Calculated properties

HSE gives Gd<sub>2</sub>O<sub>2</sub>Te [P-3m1] a calculated minimum direct energy gap of 1.66 eV.

HSE predicts that LiCu3TiS4 [Fmm2] has a calculated minimum direct energy gap of 2.79 eV.

HSE predicts that Li<sub>2</sub>MgAl<sub>2</sub>Te<sub>5</sub> [C222<sub>1</sub>] has a calculated minimum direct energy gap of 3.27 eV.

r2SCANh predicts that Ba3CdON2 [P4/mmm] has a calculated minimum direct energy gap of 1.13 eV, a density of 5.84 g/cm^3 and a formation energy with respect to competing phases of 114 meV atom⁻¹.

HSE predicts that Li<sub>5</sub>Mg<sub>2</sub>B<sub>3</sub>N<sub>6</sub> [P3m1] has a calculated minimum direct energy gap of 3.44 eV.

HSE predicts that Cs<sub>2</sub>Sr<sub>2</sub>(O<sub>2</sub>)<sub>3</sub> [P6<sub>3</sub>/m] has a calculated minimum direct energy gap of 3.71 eV.

r²SCAN predicts that NaPdSn2F11 [C2/m] has a calculated minimum direct energy gap of 2.22 eV.

r2SCAN+U predicts that Pd<sub>3</sub>V<sub>2</sub>O<sub>8</sub> [R-3m] has a calculated minimum direct energy gap of 0.61 eV.

r²SCAN predicts that Th3Ni3Bi4 [I-43d] has a calculated minimum direct energy gap of 1.01 eV.

HSEsol gives Br4Cs2I2Pd [I4/mmm, no. 139] a calculated minimum direct energy gap of 1.04 eV, a calculated band-gap energy (incl. SOC) of 0.71 eV, a density of 4.93 g/cm^3 and a formation energy with respect to competing phases of 29 meV atom⁻¹.

HSE predicts that Cs<sub>2</sub>TlBi [Fm-3m] has a calculated minimum direct energy gap of 0.92 eV.

As measured, HgTe (F-43m) has a band gap of 0 eV (a semimetal, at an unstated temperature). r2SCAN+rVV10 predicts that HgTe [Pnma] has a calculated minimum direct energy gap of 1.00 eV.

HSE predicts that CaBiS2I [C2/m] has a calculated minimum direct energy gap of 2.52 eV.

HSE gives NaBaSb [Pnma] a calculated minimum direct energy gap of 1.44 eV.

r2SCAN+rVV10 gives HfVI<sub>6</sub> [P-31m] a calculated minimum direct energy gap of 1.46 eV.

Measurements on Ni2O3 (phase not stated) find a density of 4.83 g/cm³. HSE gives Ni<sub>2</sub>O<sub>3</sub> [R-3] a calculated minimum direct energy gap of 2.52 eV and a density of 6.09 g/cm^3.

HSE gives pseudobrookite Sc<sub>2</sub>TiO<sub>5</sub> a calculated minimum direct energy gap of 5.01 eV.

HSE gives Ra3SnO4(O2) [Pmmm] a calculated minimum direct energy gap of 3.65 eV, a density of 8.20 g/cm^3 and a formation energy with respect to competing phases of 72 meV atom⁻¹.

r2SCAN+rVV10 predicts that Cs<sub>4</sub>FeS<sub>5</sub> [P-1] has a calculated minimum direct energy gap of 0.67 eV.

HSE predicts that Ba<sub>7</sub>O<sub>2</sub>(O<sub>2</sub>)<sub>5</sub> [I4/mmm] has a calculated minimum direct energy gap of 3.16 eV.

HSE gives PbPoS<sub>3</sub> [Pnma] a calculated minimum direct energy gap of 1.38 eV.

HSE predicts that K<sub>4</sub>NbSb<sub>3</sub>O<sub>12</sub> [R-3m] has a calculated minimum direct energy gap of 4.18 eV.

r²SCAN gives Si<sub>3</sub>B<sub>4</sub>O<sub>12</sub> [Cm] a calculated minimum direct energy gap of 6.91 eV.

HSE predicts that Li<sub>4</sub>BiSe<sub>2</sub>I<sub>3</sub> [P3m1] has a calculated minimum direct energy gap of 2.06 eV.

HSE gives CsNa<sub>2</sub>I<sub>3</sub> [Immm] a calculated minimum direct energy gap of 4.60 eV.

r²SCAN predicts that La5S8I15 [P1] has a calculated minimum direct energy gap of 2.40 eV.

HSE gives TlLuYCl<sub>7</sub> [R3] a calculated minimum direct energy gap of 5.69 eV, a density of 3.98 g/cm^3 and a formation energy with respect to competing phases of 27 meV atom⁻¹.

In experiments on La4O4Se3 (Amm2), the band gap is 1.89 eV (diffuse reflectance) and the density is 6.18 g/cm³ (X-ray density). HSE predicts that La<sub>4</sub>O<sub>4</sub>Se<sub>3</sub> [Amm2] has a calculated minimum direct energy gap of 2.27 eV, a density of 6.14 g/cm^3 and a formation energy with respect to competing phases of -34 meV atom⁻¹.

HSE predicts that ZnIn<sub>3</sub>AsS<sub>4</sub> [P1] has a calculated minimum direct energy gap of 2.14 eV.

HSE gives Rb<sub>3</sub>P<sub>7</sub> [R3c] a calculated minimum direct energy gap of 3.04 eV, a density of 2.39 g/cm^3 and a formation energy with respect to competing phases of 8 meV atom⁻¹.

HSE gives RhGe<sub>3</sub>AsP<sub>2</sub> [Cm] a calculated minimum direct energy gap of 1.24 eV.

HSE predicts that LiAg<sub>2</sub>PS<sub>4</sub> [I-42m] has a calculated minimum direct energy gap of 2.92 eV.